Calculated properties

1. Ga2Al3Sb5 (C2), (100) surface, 9.7 Å film: PBE calculated band gap E_g 0.53 eV
2. wurtzite CdS (P6_3mc), (10-10) facet, 7.3 Å film: PBE0@PBE calculated band gap E_g 3.16 eV [measured: bulk CdS (hexagonal, P63mc): band gap = 2.42 eV]
3. AgCl, (110) film, about 10 Å thick, with Au for the outermost Ag: WC calculated band gap E_g 0.00 eV
4. CrSBr (Pmmn): HSE06 calculated band gap E_g 1.76 eV [measured: band gap = 1.54 eV (FeOCl-type layered, scanning tunnelling spectroscopy)]
5. CuSe (F-43m), (1 1 0) facet, 3.8 Å film: PBEsol calculated band gap E_g 0.00 eV
6. rutile ZnF2 (P4_2/mnm): HSE06@PBE calculated band gap E_g 6.06 eV [measured: band gap = 7.0 eV]
7. Zn2SSe (Pmc21), (010) surface, 20.2 Å film: PBE0@PBE (remark: doubtful: differences from other cells or methods may come from unequal k-meshes, smearings or other settings) calculated band gap E_g 3.50 eV
8. WSeTe (Imm2): rev-vdW-DF2 calculated band gap E_g 0.83 eV
9. InBr (Cmcm), (0 1 0) facet, 6.0 Å film: HSE06 calculated band gap E_g 3.03 eV [measured: InBr (Cmcm): band gap = 2.13 eV (an indirect exciton gap, at 2 K, by wavelength-modulated absorption, on a single crystal)]
10. TiO2, (001) film, about 9 Å thick: PW91 calculated band gap E_g 2.67 eV
11. monoclinic HfO2 (P21/c): HSE06 calculated band gap E_g 5.58 eV [measured: band gap = 5.7 eV (monoclinic)]
12. RuIr2NiAl4 (R-3m): PBEsol calculated band gap E_g 0.00 eV
13. scheelite-type YAsO4 (I4_1/a), (0 0 1) facet, 5.6 Å film: HSE06@PBE calculated band gap E_g 5.81 eV
14. ScTaGe4 (F222), (110) surface, 6.6 Å film: WC calculated band gap E_g 0.00 eV
15. diamond cubic Si (Fd-3m), (111) surface, 15.8 Å film, hydrogen-capped: HSEsol calculated band gap E_g 1.48 eV [measured: bulk Si (adamantine, Fd-3m): band gap = 1.12 eV (300 K)]
16. ordered Si0.5Ge2.5N4 (I-4): PBE0@PBE calculated band gap E_g 4.46 eV
17. ordered GaSe0.5S0.5 (P-3m1), sheet, 2 layers: HSE06@PBE calculated band gap E_g 2.65 eV
18. alpha-Al2O3 (R-3c), (0001) facet, 8.7 Å film: PBE calculated band gap E_g 4.67 eV [measured: bulk Al2O3 (α, R-3c): band gap = 8.8 eV (300 K)]
19. Si2GeSn (R3m), (11-20) surface, 8.2 Å film, hydrogen-capped: HSE06 calculated band gap E_g 1.82 eV
20. NaSnS2 (R-3m): PBEsol calculated band gap E_g 0.00 eV
21. ordered Rb0.5Na0.5LiO (Pmn2_1), (1 0 0) facet, 3.4 Å film: HSE06@PBE calculated band gap E_g 2.85 eV
22. cubic CeO2, (1 1 1) facet, 9.5 Å film: HSEsol calculated band gap E_g 3.39 eV [measured: bulk CeO2 (cubic, Fm-3m): band gap = 3.2 eV]
23. W3S4Se2 (Cm), sheet, 2 layers: HSE06@PBE calculated band gap E_g 1.65 eV
24. ordered CdSe0.5Te0.5 (P3m1), (11-20) facet, 6.7 Å film: PBE calculated band gap E_g 1.74 eV